Calculated properties

| formula | symmetry | case | functional | remark | result | expt. |
|---|---|---|---|---|---|---|
| Al2PN | P-4m2 | - | DFT-PBE | - | DOS(EF) 0.088 states/eV per atom | - |
| hexagonal cadmium telluride | P6_3mc | - | r²SCAN+rVV10 | doubtful: it includes the strain energy of another functional's geometry | relative energy (rocksalt phase = 0) -123.8 meV atom⁻¹ | - |
| BaCu2As2 | C2/m | - | RPBE | - | average DOS within approximately ±0.2 eV of the Fermi level 0.440 states/eV per atom | - |
| Sr2WCrO6 | Fmmm | - | DFT-r2SCAN | - | maximum spin magnetic moment on a single atom 2.670 μ_B | - |
| HgSbSe2 | R-3m | - | DFT-r2SCAN | - | heat of formation -0.1 eV per atom | - |
| PtSSe | C2/m | - | DFT-PBE | doubtful | average DOS within approximately ±0.2 eV of the Fermi level 0.144 states/eV per atom | - |
| Zr4Bi5P3 | Pm | - | DFT (LDA) | - | heat of formation -0.5 eV per atom | - |
| Ga5AlPAs5 | P3m1 | +0.5% axial strain in the [1-100] direction | DFT-PBE | - | cell length a 4.034 Å; cell length c 19.87 Å; ρ_calc 4.646 g cm⁻³; nearest-neighbor distance averaged over all atoms 2.459 Å; minimum first-shell distance around As 2.469 Å; longest As bond length in the first coordination shell 2.500 Å | - |
| PdCuNiSn | F-43m | at p = 5 GPa | SCAN | - | average DOS within approximately ±0.2 eV of the Fermi level 0.463 states/eV per atom; average Fermi velocity 7.553 10⁵ m/s | - |
| GeSi2 | Imm2 | at 1 GPa | DFT-PBE | - | computed Eg (direct) 1.028 eV | - |
| MgZn5O6 | P3m1 | -1% biaxial strain in the (0001) plane | PBE+D3 | - | computed Eg 1.2 eV | - |
| Zr4C3N | Pm-3m | - | DFT-PBEsol | - | average DOS within approximately ±0.2 eV of the Fermi level 0.198 states/eV per atom; modulus of rigidity (Hill average) 183.0 GPa; VRH-averaged elastic modulus E 439.8 GPa; C11 524.7 GPa; C12 105.8 GPa; C44 167.3 GPa | - |
| Na4Li2Mn3O6 | C2/c | - | PBE+U | - | cell length a 12.26 Å; cell parameter along the b axis 11.62 Å; cell length c 5.920 Å; lattice angle β of the conventional cell 115.8 ° | - |
| W3MoS7Se | P3m1 | +1% (0001) biaxial strain | HSE06@PBE | - | computed Eg (direct) 1.467 eV | - |
| PbSnAsBi | R3m | - | AM05 | - | computed Eg 0.0 eV | - |
| PtTe2 | - | sheet | DFT-PBE | - | computed Eg (direct) 1.028 eV | - |
| Mo2Se3Te | Imm2 | -3% biaxial strain in the (010) plane | rev-vdW-DF2 | doubtful | electron band mass 0.47 m_0 | - |
| L10 TiGa | P4/mmm | - | DFT-PBEsol | without LO-TO splitting | highest phonon wavenumber at q = 0 (without LO–TO splitting) 269 1/cm | - |
| CsHgBr3 | Pm-3m | at p = 0.5 GPa | HSEsol | - | computed Eg 0.0 eV | CsHgBr3 (trigonal noncentrosymmetric, P32) at ambient pressure: band gap 3.0 eV (powder, UV-vis diffuse reflectance) |
| VMnGa5 | Cmmm | - | DFT-PBE | - | cell length a 12.60 Å; cell parameter along the b axis 12.60 Å; cell length c 2.692 Å | - |
| W3ReS4Se4 | P-6m2 | - | DFT (LDA) | doubtful: it includes the strain energy of another functional's geometry | heat of formation -0.7 eV per atom | - |
| MnFeTe2 | P-3m1 | - | CHGNet 0.3.0 (machine-learned potential) | - | volume 20 Å³/atom | - |
| HfTi3Si4 | Pm | -1% biaxial strain in the (001) plane | SevenNet-0 (machine-learned potential) | - | volume 15 Å³/atom | - |
| ZrSSe | P3m1 | in the unit cell of SnSSe | PBE+D3(BJ) | - | C33 35.49 GPa; C44 11.31 GPa | - |